Neutral Y(K) (site 2 of 2) in K2YBiS4 [#10] (calculated in a cell of 32 atoms) was studied in DFT-HSE06, where its theoretical maximum bandgap in the neighbourhood of the Fermi energy equals 2.779 eV and its theoretical HOMO-LUMO energy gap ΔEHL equals 0.000 eV.

the IrO2 (100) surface [#136] (9.0 Å thick film) was studied in DFT (LDA) (remark: doubtful: it includes the strain energy of another functional's geometry), where its surface energy equals 2.6 J m-2.

Within DFT-r2SCAN, the ordered Mg0.5Zn0.5O (100) surface [#51] (6.4 Å thick film) is found to have a theoretical bandgap energy of 2.8 eV. Experiment gives Mg0.5Zn0.5O (alloy) a band gap of 4.5 eV (film, metastable solid solution).

Within r²SCAN+rVV10, CsAlCl4 [#62] is found to have an average volume per atom of 31 Å³ per atom. Experimentally, it has a volume of 32.35 Å³/atom (diffraction).

the La2AsSe (001) surface [#141] (9.1 Å thick film) was studied in DFT-PBEsol, where its surface energy equals 0.6 J m-2.

Within EAM (force field), FeCoNi6 [#225] is found to have a G_VRH of 75.67 GPa, a Young's modulus (Voigt–Reuss–Hill average) of 198.0 GPa, an elastic stiffness constant C11 of 222.8 GPa, an elastic stiffness constant C12 of 146.7 GPa, an elastic stiffness constant C44 of 119.5 GPa and a largest normal-mode wavenumber at the simulation cell's Brillouin-zone center of 316.9 cm^-1.

ordered Hf0.6Ti0.4N [#139] was studied in DFT-HSE06 (remark: doubtful: it includes the strain energy of another functional's geometry), where its formation energy per atom equals -1.8 eV/atom.

Within DFT-r2SCAN, the MoRu4Al3 (100) surface [#139] (6.4 Å thick film) is found to have an electronic density of states near the Fermi level (within about 0.2 eV) of 0.827 states/eV per atom.

Mo3Re2S10 [#8] was studied in optB86b-vdW (remark: doubtful: the average over energy may be far from the value at the Fermi level itself, and can even change the other way), where its electronic density of states near the Fermi level (within about 0.4 eV) equals 0.387 states/eV per atom.

the Pt6Cu5Al (010) surface [#65] (5.9 Å thick film) was studied in r²SCAN+SOC, where its vacuum work function equals 5.1 eV.

Mg3RhCu2 [#164] was studied in r²SCAN+D3(BJ)-ATM, where its average volume per atom equals 15 Å³ per atom.

Within DFT (LDA), Hf2PdNi3Al2 [#115] is found to have an electronic density of states near the Fermi level (within about 0.4 eV) of 0.639 states/eV per atom.

the TiRh3 (0001) surface [#194] (10.8 Å thick film) was studied in DFT-PBEsol, where its theoretical bandgap energy equals 0.0 eV. As measured, bulk TiRh3 (Pm-3m) has a band gap of 0 eV (a metal, no gap).

LiZnCdGaSe4 [#82] was studied in TASK, where its reciprocal of the direction-averaged inverse hole effective mass equals 0.578 m₀.

Within MACE-MPA-0 (machine-learned potential), a neutral Ge-on-W antisite (next to 3 Ge and 7 Si) in VW4Ge2Si8 [Fmm2] (45-atom cell, from the pure elements) is found to have a ΔEf of 3.6 eV.

A two-dimensional crystal of CaPS3 was studied in DFT-r2SCAN, where its theoretical maximum bandgap in the neighbourhood of the Fermi energy equals 3.059 eV and its theoretical HOMO-LUMO energy gap ΔEHL equals 3.059 eV.